Computed values

At the PET-MAD-S 1.6+D3(BJ) (machine-learned potential) level, monoclinic ordered W0.75Mo0.25SSe (Pm, No. 6) (-0.75% strain applied along the [010] axis) shows a volume of 19 Å³/atom.
According to MACE-MPA-0 (machine-learned potential), tetragonal KIn2CP (P4mm, No. 99) ((110)-plane biaxial strain: -2.25%) has a volume of 26 Å³/atom.
According to optB88-vdW, cubic Li3NbS4 (P-43m, No. 215) ((001)-plane biaxial strain: +2.25%) has a volume of 28 Å³/atom.
According to GFN1-xTB (tight binding), trigonal SiC (P3m1, No. 156) has a volume of 11 Å³/atom. Measurements on SiC (R3m) find a volume of 10.36 Å³/atom (diffraction).
According to PBEsol, SiGe (Pmm2) has a volume of 21 Å³/atom.
According to PBEsol, tetragonal PbVO3 ((110)-plane biaxial strain: -0.8%) has a volume of 13 Å³/atom. When unstrained PbVO3 (P4mm) is measured, the volume is 13.53 Å³/atom (300 K, diffraction).
At the PBE+U level, LiPbFe2F9 (C2/c) shows a volume of 14 Å³/atom.
According to r2SCAN+rVV10, trigonal PbSiP2 (P3m1, No. 156) (under 4 GPa) has a volume of 24 Å³/atom.
According to PET-MAD-S 1.6 (machine-learned potential), hexagonal In7P (P-6m2, No. 187) (remark: doubtful: it relaxed to a cell whose proportions differ from the given one's by over 8%) has a volume of 25 Å³/atom.
At the r2SCAN level, orthorhombic ordered Sn0.5Ge0.5O2 (Cmmm, No. 65) shows a volume of 11 Å³/atom.
At the PBE level, trigonal Pb4Nb2O9 (P-3m1, No. 164) shows a volume of 16 Å³/atom.
According to MACE-MPA-0 (machine-learned potential), Na2BiPO6 (R-3) has a volume of 12 Å³/atom.
According to MACE-MPA-0 (machine-learned potential), K2ClBr (R-3m) has a volume of 35 Å³/atom.
At the MACE-MPA-0 (machine-learned potential) level, trigonal ordered ZnS0.25Se0.25Te0.5 (P3m1, No. 156) shows a volume of 26 Å³/atom.
At the AM05 level, orthorhombic ordered Cd0.75Zn0.25S (Cmmm, No. 65) shows a volume of 19 Å³/atom.
According to MEAM (force field), trigonal Co2Cu (P-3m1, No. 164) ((0001)-plane biaxial strain: +1%) has a volume of 12 Å³/atom.
According to PET-OMat-S (machine-learned potential), tetragonal NiSc2O4 (I4/mmm, No. 139) has a volume of 11 Å³/atom.
At the r2SCAN level, monoclinic ordered W0.25Mo0.75Si2 (C2/m, No. 12) ((001)-plane biaxial strain: +1.6%) shows a volume of 14 Å³/atom.
According to PET-OMat-S (machine-learned potential), RuNiSi4 (R-3m) (at 6 GPa) has a volume of 14 Å³/atom.
According to PBEsol, tetragonal MoHfCN (I-4m2, No. 119) has a volume of 11 Å³/atom.
According to PET-OMat-S (machine-learned potential), Ruddlesden-Popper Ba2PbO4 (I4/mmm, No. 139) has a volume of 18 Å³/atom. Experimentally, it has a volume of 17.53 Å³/atom (diffraction).
At the PBEsol level, monoclinic MnPt2CoB2 (Cm, No. 8) ((001)-plane biaxial strain: +2.4%) shows a volume of 11 Å³/atom.
According to r2SCAN, hexagonal RbScO2 (P6_3/mmc, No. 194) has a volume of 15 Å³/atom. Experiment gives it a volume of 14.63 Å³/atom (diffraction).
At the PET-OMAD-S (machine-learned potential) level, rhombohedral AuSbTe2 (R3m, No. 160) ((11-20)-plane biaxial strain: -4.5%) shows a volume of 25 Å³/atom.